With DFT (r2SCAN), we obtain for Y6Co2Zn in Immm an E_f of -0.12 eV/atom. With DFT (r2SCAN), we obtain for Y5Pd2Au in I4/mcm an E_f of -0.69 eV/atom. Calculations on barium bismuthate (BaBiO3) in P-1 with DFT (r2SCAN) yield an E_f of -1.92 eV/atom. Calculations on Hf2Re3Al in P6_3/mmc with DFT (r2SCAN) yield an E_f of -0.54 eV/atom. With DFT (r2SCAN), we obtain for Tc3Ge in P63/mmc an E_f of 0.06 eV/atom. With DFT (r2SCAN), we obtain for Li4Sr4Ga3AlN8 in P1 an E_f of -0.83 eV/atom. With DFT (r2SCAN), we obtain for RbBa4Nb13O22 in I4mm an E_f of -2.69 eV/atom. Calculations on ordered Ti3In0.5Ga0.5 in P-6m2 with DFT (PBEsol) yield an E_f of -0.24 eV/atom. Calculations on LiPaO3 in R-3 with r2SCAN+rVV10 yield an E_f of -3.22 eV/atom. With DFT (r2SCAN), we obtain for Mg2Pt3O8 in P4_332 an E_f of -1.26 eV/atom. With r2SCAN+rVV10, we obtain for Rb2CuVTe4 in Fddd an E_f of -0.72 eV/atom. Calculations on B1 calcium polonide with hybrid DFT (HSE06) yield an E_f of -1.59 eV/atom. Calculations on VSi4 in C222 with DFT (r2SCAN) yield an E_f of 0.06 eV/atom. With r2SCAN+rVV10, we obtain for Rb3Ga10Sb7 in I4_1md an E_f of -0.34 eV/atom. With DFT (r2SCAN), we obtain for Zn3Ga4N6 in P6_3mc an E_f of -0.37 eV/atom. With DFT (r2SCAN), we obtain for CuMg4Zn12Be2AlTe20 in I-4 an E_f of -0.62 eV/atom. Calculations on TlV3O8 in Cmcm with DFT (r2SCAN) yield an E_f of -2.32 eV/atom. Calculations on ZrPdHg in Pnma with DFT (r2SCAN) yield an E_f of -0.48 eV/atom. Calculations on iron monoaluminide (FeAl) in P2_1/m with DFT (r2SCAN) yield an E_f of -0.22 eV/atom. In experiments on FeAl (Pm-3m), the formation enthalpy is -0.26 eV/atom (thermochemical measurement). With r2SCAN+rVV10, we obtain for RbWO3 in Pm-3m an E_f of -2.29 eV/atom. Calculations on Y3Cu5 in Pnma with DFT (r2SCAN) yield an E_f of -0.23 eV/atom. Calculations on calcium magnesium metasilicate diopside with DFT (r2SCAN) yield an E_f of -3.20 eV/atom. Measurements on it find a formation enthalpy of -3206.2 kJ/mol (diopside, 298 K). With DFT (r2SCAN), we obtain for Cs7AuSn8I8O48 in C2 an E_f of -1.07 eV/atom. With DFT (r2SCAN), we obtain for Ba3CaSn2RuO10 in P-1 an E_f of -2.37 eV/atom. Calculations on Zr4SnTa2O14 in C2/c with DFT (r2SCAN) yield an E_f of -3.29 eV/atom. Calculations on K3Sr2Ca2Bi3F20 in Amm2 with DFT (r2SCAN) yield an E_f of -3.35 eV/atom. Calculations on Ba3AlBi3 in Cmce with r2SCAN+rVV10 yield an E_f of -0.98 eV/atom. With DFT (r2SCAN), we obtain for SrCa4O4(O2) in I4/mmm an E_f of -2.88 eV/atom. Calculations on CsAg2S2 in I4/mmm with DFT (r2SCAN) yield an E_f of -0.51 eV/atom. Calculations on Cs2BeTiS4 in Fddd with DFT (r2SCAN) yield an E_f of -1.55 eV/atom. Calculations on NaTmZrSe4 in P2/c with r2SCAN+rVV10 yield an E_f of -1.78 eV/atom. Calculations on Ba6CaZr(BO3)6 in R-3 with r2SCAN+rVV10 yield an E_f of -3.16 eV/atom.